| crystal | symmetry | system | functional | remark | result | experiment |
|---|---|---|---|---|---|---|
| orthorhombic MoPO4 | Cmcm, No. 63 | - | HSE06 hybrid DFT | not the ground state | theoretical width of the largest electronic gap close to E_F 2.385 eV; theoretical energy gap between occupied and unoccupied states 2.385 eV; largest atomic spin magnetic moment 2.009 μ_B | - |
| orthorhombic Ba2HfOS3 | Immm, No. 71 | P substitutional on S (next to 1 Hf), 1 in 15 | HISS | - | theoretical width of the largest electronic gap close to E_F 2.040 eV; theoretical energy gap between occupied and unoccupied states 2.040 eV; net magnetic moment of the simulation cell (spin only) 1 μ_B; largest atomic spin magnetic moment 0.569 μ_B | - |
| AlSb | F-43m | Re substituting for Al, 1 in 16 | r²SCAN0 | - | theoretical width of the largest electronic gap close to E_F 2.072 eV; theoretical energy gap between occupied and unoccupied states 2.072 eV | undoped AlSb (F-43m): band gap 1.6 eV |
| orthorhombic Mn2HfWO8 | Cmmm, No. 65 | - | r2SCAN meta-GGA | not the ground state | theoretical width of the largest electronic gap close to E_F 0.452 eV; theoretical energy gap between occupied and unoccupied states 0.452 eV | - |
| defect chalcopyrite CdAl2S4 | I-4 | - | DFT-LDA | - | theoretical width of the largest electronic gap close to E_F 2.671 eV; theoretical energy gap between occupied and unoccupied states 2.671 eV | band gap 4.2 eV (tetragonal, approximate) |
| rhombohedral YTlSeTe | R3m, No. 160 | Zr substitutional on Y, 1 in 7 | DFT (PBEsol) | - | theoretical width of the largest electronic gap close to E_F 0.288 eV; theoretical energy gap between occupied and unoccupied states 0.000 eV | - |
| triclinic BaCu2GeS3Se | P1, No. 1 | neutral Se vacancy, 32-atom cell | HSE06 hybrid DFT | - | theoretical width of the largest electronic gap close to E_F 1.910 eV; theoretical energy gap between occupied and unoccupied states 1.910 eV | - |
| tetragonal MgZn5O6 | P-4m2, No. 115 | - | vdW-DF2 | - | theoretical width of the largest electronic gap close to E_F 1.144 eV; theoretical energy gap between occupied and unoccupied states 1.144 eV | - |
| tetragonal MoSn2O6 | P42/mnm, No. 136 | - | r²SCAN+D3(BJ) | - | theoretical width of the largest electronic gap close to E_F 0.506 eV; theoretical energy gap between occupied and unoccupied states 0.174 eV | - |
| monoclinic SnPtS3Se | C2/m, No. 12 | neutral Pt-on-Sn antisite defect (next to 4 S and 2 Se), 48-atom cell | HSE06 hybrid DFT | - | theoretical width of the largest electronic gap close to E_F 1.639 eV; theoretical energy gap between occupied and unoccupied states 1.639 eV | - |
| monoclinic In5Ga2P6As | Cm, No. 8 | - | r2SCAN meta-GGA | - | theoretical width of the largest electronic gap close to E_F 1.105 eV; theoretical energy gap between occupied and unoccupied states 1.105 eV | - |
| orthorhombic Ba2SrO3 | Fddd, No. 70 | Cl substitutional on O (site 1 of 2), 1 in 12 | HSE06 hybrid DFT | - | theoretical width of the largest electronic gap close to E_F 3.435 eV; theoretical energy gap between occupied and unoccupied states 0.000 eV | - |
| chalcopyrite CuAlSe2 | - | Sn substitutional on Cu, 1 in 10 | r2SCAN meta-GGA | - | theoretical width of the largest electronic gap close to E_F 1.487 eV; theoretical energy gap between occupied and unoccupied states 0.000 eV | undoped CuAlSe2 (chalcopyrite, I-42d): band gap 2.7 eV (direct) |
| monoclinic ZnS | Cm, No. 8 | Ru substitutional on Zn (site 3 of 5), 1 in 15 | r²SCANh | doubtful: a missing or small moment may come from starting with too little spin, or none | theoretical width of the largest electronic gap close to E_F 0.466 eV; theoretical energy gap between occupied and unoccupied states 0.000 eV; net magnetic moment of the simulation cell (spin only) 2 μ_B; largest atomic spin magnetic moment 1.369 μ_B | undoped ZnS (phase not stated): band gap 3.6 eV (bulk) |
| orthorhombic Ca2Al2O5 | Fmmm, No. 69 | In substitutional on Al (4-fold site), 1 in 8 | HSE06 hybrid DFT | - | theoretical width of the largest electronic gap close to E_F 4.222 eV; theoretical energy gap between occupied and unoccupied states 4.222 eV | - |
| tetragonal MgGeP2 | I-42d, No. 122 | Rh substitutional on Mg, 1 in 8 | HSE06 hybrid DFT | - | theoretical width of the largest electronic gap close to E_F 0.398 eV; theoretical energy gap between occupied and unoccupied states 0.000 eV | undoped MgGeP2 (sphalerite, F-43m): band gap 2.0 eV |
| rhombohedral TiVO3 | R32, No. 155 | neutral Ti-on-vanadium antisite defect, 40-atom cell | HSE06 hybrid DFT | - | theoretical width of the largest electronic gap close to E_F 0.375 eV; theoretical energy gap between occupied and unoccupied states 0.000 eV; net magnetic moment of the simulation cell (spin only) 1 μ_B; largest atomic spin magnetic moment 2.320 μ_B | - |
| CaMgRuH6 | F-43m | Sr substituting for Mg, 1 in 8 | GW (G0W0 from r²SCAN) | - | theoretical width of the largest electronic gap close to E_F 4.148 eV; theoretical energy gap between occupied and unoccupied states 4.148 eV | - |
| tetragonal ZnAl2Se4 | P-42m, No. 111 | Ga substitutional on Zn, 1 in 8 | LC-ωPBE | doubtful | theoretical width of the largest electronic gap close to E_F 4.647 eV | undoped ZnAl2Se4 (I-4): band gap 3.5 eV (single crystal, 298 K) |
| CsK2Br3 | Immm | - | HSE06 hybrid DFT | - | theoretical width of the largest electronic gap close to E_F 5.397 eV; theoretical energy gap between occupied and unoccupied states 5.397 eV | - |
| monoclinic ZnCN2 | C2, No. 5 | - | RS-DDH | - | theoretical width of the largest electronic gap close to E_F 5.948 eV; theoretical energy gap between occupied and unoccupied states 5.948 eV | ZnCN2 (I-42d): band gap 4.32 eV (indirect gap) |
| monoclinic In4Al4P3As5 | Cm, No. 8 | neutral In vacancy (site 4 of 4), 32-atom cell | HSE06 hybrid DFT | doubtful: the moment doesn't fit the electron count, so bands are partly filled on this k-mesh | theoretical width of the largest electronic gap close to E_F 0.828 eV; theoretical energy gap between occupied and unoccupied states 0.000 eV; net magnetic moment of the simulation cell (spin only) 2 μ_B; largest atomic spin magnetic moment 0.348 μ_B | - |
| monoclinic Ba3V4O13 | C2/c, No. 15 | - | HSE06 hybrid DFT | - | theoretical width of the largest electronic gap close to E_F 4.680 eV; theoretical energy gap between occupied and unoccupied states 4.680 eV | - |
| MgZn3Si2O8 | Imm2 | neutral O vacancy (next to 1 Mg, 2 Si and 1 Zn), 28-atom cell | AK13 | - | theoretical width of the largest electronic gap close to E_F 2.818 eV; theoretical energy gap between occupied and unoccupied states 2.818 eV | - |
| trigonal CaFeTeO6 | P312, No. 149 | neutral H interstitial, 27-atom cell | LAK | doubtful | theoretical width of the largest electronic gap close to E_F 0.519 eV | - |
| rhombohedral Al5B2N7 | R3m, No. 160 | - | optB88-vdW | - | theoretical width of the largest electronic gap close to E_F 2.939 eV; theoretical energy gap between occupied and unoccupied states 2.939 eV | - |
| orthorhombic CaSc2O4 | Cmcm, No. 63 | Na substitutional on Ca, 1 in 6 | HSE06 hybrid DFT | - | theoretical width of the largest electronic gap close to E_F 4.421 eV; theoretical energy gap between occupied and unoccupied states 0.000 eV | - |
| orthorhombic Cs2MnSe2 | Ibam, No. 72 | neutral F interstitial, 30-atom cell | r2SCAN meta-GGA | not the ground state | theoretical width of the largest electronic gap close to E_F 1.609 eV; theoretical energy gap between occupied and unoccupied states 0.200 eV | - |
| zinc-blende InP | - | B substitutional on In, 1 in 16 | DSH | - | theoretical width of the largest electronic gap close to E_F 1.472 eV; theoretical energy gap between occupied and unoccupied states 1.472 eV | undoped InP (sphalerite, F-43m): band gap 1.3 eV |
| monoclinic Sc4N2Se3 | C2/m, No. 12 | - | PBE0-1/3 | - | theoretical width of the largest electronic gap close to E_F 3.526 eV; theoretical energy gap between occupied and unoccupied states 3.526 eV | - |
| chalcopyrite AgAlS2 | - | B substitutional on Al, 1 in 10 | r²SCAN+D3(BJ)-ATM | - | theoretical width of the largest electronic gap close to E_F 2.573 eV; theoretical energy gap between occupied and unoccupied states 2.573 eV | undoped AgAlS2 (I-42d): band gap 3.13 eV (single crystal, room-temperature gap) |
| rhombohedral Na2Li2CaBi2 | R-3m, No. 166 | La substitutional on Ca, 14.3% La | HSE06 hybrid DFT | - | theoretical width of the largest electronic gap close to E_F 0.818 eV; theoretical energy gap between occupied and unoccupied states 0.000 eV | - |